{"compound": "(100) tetragonal SrTiO₃ surface", "system": "5.5 Å thick", "measured": "SrTiO3 (cubic perovskite, Pm-3m): ionisation energy 7.5 eV ((001) face, photoelectron spectroscopy)", "method": "rev-vdW-DF2", "ionization potential [eV]": 5.77}
{"compound": "Al₂AsPO₈", "space_group": "P222", "system": "neutral As_Al defect (site 2 of 2), relative to the pure elements, supercell of 24 atoms", "method": "PBE+D3(BJ)", "defect formation energy [eV]": 5.98}